Task: estimate the DFT-r2SCAN result for Lu2O3 in P-4m2.
Answer: computed E_gap 1.58 eV
Measurements on Lu2O3 (Ia-3) find a band gap of 5.5 eV (optical edge).

Q: What does DFT-PBE give for Zr3Si3N8 in Imm2 (on the lattice of Ge3Si3N8)?
A: The computed E_gap is 0.57 eV.

Q: What does PBE+D3(BJ)-ATM give for ZrTiS2Se2 in P3m1 (-4.5% biaxial strain in the (0001) plane)?
A: The computed E_gap is 0.00 eV.

Task: estimate the PBE0@PBE result for WMoO6 in P21/c.
Answer: computed E_gap 2.36 eV

Q: What does DFT (LDA) give for Ta7NbC2N2 in Pm (-3.6% biaxial strain in the (010) plane, other dimensions held)?
A: The computed E_gap is 0.00 eV.

Task: estimate the GFN1-xTB (tight binding) result for GeSi2N4 in P21/m (at 5 GPa).
Answer: computed E_gap 4.03 eV

Q: What does PBE+D3(BJ) give for MgCl2 in P-4m2?
A: The computed E_gap is 5.00 eV.
Experiment gives MgCl2 (R-3m) a band gap of 7.5 eV (estimated from Cl K X-ray emission and absorption spectra).

Q: What does AM05 give for α-Bi2O3 in P21/c?
A: The computed E_gap is 2.24 eV.
Experimentally, it has a band gap of 2.8 eV (approximate).

Q: What does BLYP give for La2Co2I in P-6m2?
A: The computed E_gap is 0.00 eV.

Task: estimate the HSE06@PBE result for Mg6CdZnO8 in P2/m (+1.5% biaxial strain in the (010) plane).
Answer: computed E_gap 4.22 eV

Task: estimate the PBE0@PBE result for Sr2WO5 in Pnma (+3% biaxial strain in the (001) plane).
Answer: computed E_gap 5.34 eV
Experiment gives unstrained Sr2WO5 (Pna21) a band gap of 4.0 eV (powder, UV-vis diffuse reflectance).

Q: What does mBJ give for CuPt-type InGaP2 (+0.75% biaxial strain in the (0001) plane)?
A: The computed E_gap is 1.45 eV.
When unstrained Ga0.5In0.5P (CuPt-ordered, R3m) is measured, the band gap is 1.85 eV (298 K, ordered alloy, smallest gap observed).